{"compound": "Ba2NiI", "space_group": "P21/m", "method": "DFT (PBEsol)", "volume [Å³ per atom]": 36}
{"compound": "ZnY2Cu2", "space_group": "P4/mbm", "method": "PET-OMat-S (machine-learned potential)", "volume [Å³ per atom]": 20}
{"compound": "Ag2CdGeSe3Te", "space_group": "Cm", "method": "HSE06 hybrid DFT", "volume [Å³ per atom]": 28}
{"compound": "Co3Cu3Al2", "space_group": "Amm2", "system": "(001) plane strained biaxially by +0.75%", "method": "DFT (PBEsol)", "volume [Å³ per atom]": 11}
{"compound": "C8H8N4O2", "space_group": "P21/c", "system": "P = 0.5 GPa", "experimental value": "C8H8N4O2 (P21/c) at ambient pressure: volume = 8.95 Å³/atom (100 K, diffraction)", "method": "HSE06+D3", "volume [Å³ per atom]": 9}
{"compound": "AlSiO3", "space_group": "P-31m", "system": "+1% biaxial strain in the (0001) plane", "method": "DFT (PBEsol)", "volume [Å³ per atom]": 11}
{"compound": "SrCu2O3", "space_group": "Pmmn", "method": "MACE-MPA-0 (machine-learned potential)", "volume [Å³ per atom]": 14}
{"compound": "cinnabar (HgS)", "space_group": "P3221", "system": "+0.75% biaxial strain in the (11-20) plane", "experimental value": "unstrained HgS (P3221): volume = 23.55 Å³/atom (diffraction)", "method": "HSE06+D3", "volume [Å³ per atom]": 26}
{"compound": "Co2NiCu", "space_group": "P4mm", "method": "DFT (PBEsol)", "volume [Å³ per atom]": 11}
{"compound": "MgTaCo2", "space_group": "Fm-3m", "method": "r2SCAN meta-GGA", "volume [Å³ per atom]": 14}
{"compound": "Ca3RhCu", "space_group": "P21/m", "system": "(100) plane strained biaxially by +1.6%", "method": "DFT (PBEsol)", "volume [Å³ per atom]": 24}
{"compound": "C10H8N2S2", "space_group": "P21/c", "system": "P = 1 GPa", "experimental value": "C10H8N2S2 (P21/c) at ambient pressure: volume = 10.94 Å³/atom (153 K, diffraction)", "method": "SevenNet-0+D3(BJ) (machine-learned potential)", "volume [Å³ per atom]": 9}
{"compound": "Fe3Co2Ni7", "space_group": "C2", "system": "-2% biaxial strain in the (001) plane", "method": "PET-OMat-S (machine-learned potential)", "volume [Å³ per atom]": 11}
{"compound": "Pt8Al", "space_group": "I4/mmm", "method": "vdW-DF-C09", "volume [Å³ per atom]": 15}
{"compound": "ordered Ba0.5Sr0.5GeSe2", "space_group": "P2/m", "method": "optB88-vdW", "volume [Å³ per atom]": 29}
{"compound": "Rb2AgTlF6", "space_group": "C2/m", "method": "r2SCAN meta-GGA", "volume [Å³ per atom]": 18}
{"compound": "In2Ga5Sb7", "space_group": "R3m", "method": "r2SCAN meta-GGA", "volume [Å³ per atom]": 31}
{"compound": "UIrAl", "space_group": "P-62m", "method": "DFT (PBEsol)", "volume [Å³ per atom]": 18}
{"compound": "WSn3S4Se4", "space_group": "Pm", "method": "rev-vdW-DF2", "volume [Å³ per atom]": 24}
{"compound": "BePbHgSe3", "space_group": "Cm", "method": "HSE06 hybrid DFT", "volume [Å³ per atom]": 27}
{"compound": "CoTiO3", "space_group": "R-3", "experimental value": "volume = 10.31 Å³/atom (diffraction)", "method": "DFT (PBEsol)", "remark": "not the ground state", "volume [Å³ per atom]": 10}
{"compound": "SrCoCu4", "space_group": "P-6m2", "method": "r2SCAN meta-GGA", "volume [Å³ per atom]": 16}
{"compound": "SrNiPdSi", "space_group": "R3m", "method": "SevenNet-l3i5 (machine-learned potential)", "volume [Å³ per atom]": 20}
{"compound": "Sn2Ge5Te7", "space_group": "R-3m", "system": "uniaxial [0001] strain of +2%", "method": "DFT (PBEsol)", "volume [Å³ per atom]": 27}
{"compound": "ScIrNiGe2", "space_group": "I-4m2", "method": "DFT (PBEsol)", "volume [Å³ per atom]": 16}
{"compound": "tetragonal SrWO4", "system": "uniaxial [110] strain of -1.5%", "method": "PET-OMat-S (machine-learned potential)", "volume [Å³ per atom]": 15}
{"compound": "ZrMo3S7Te", "space_group": "P3m1", "method": "r2SCAN+D3(BJ)", "volume [Å³ per atom]": 20}
{"compound": "W", "space_group": "Pm-3n", "system": "uniaxial [111] strain of +2%", "experimental value": "unstrained W (Pm-3n): volume = 16.42 Å³/atom (diffraction)", "method": "SevenNet-l3i5 (machine-learned potential)", "volume [Å³ per atom]": 17}
{"compound": "Co10CuNi", "space_group": "Cm", "method": "PET-OMat-S (machine-learned potential)", "volume [Å³ per atom]": 11}
{"compound": "Dy2Si2O7", "space_group": "C2/m", "experimental value": "Dy2Si2O7 (P-1): volume = 12.03 Å³/atom (293 K, diffraction)", "method": "SevenNet-l3i5+D3(BJ) (machine-learned potential)", "volume [Å³ per atom]": 13}
{"compound": "NaAgIn2Se4", "space_group": "C2", "method": "PET-MAD-S 1.6 (machine-learned potential)", "volume [Å³ per atom]": 29}
{"compound": "LuCu6Se8", "space_group": "Fm-3m", "method": "DFT (PBEsol)", "volume [Å³ per atom]": 25}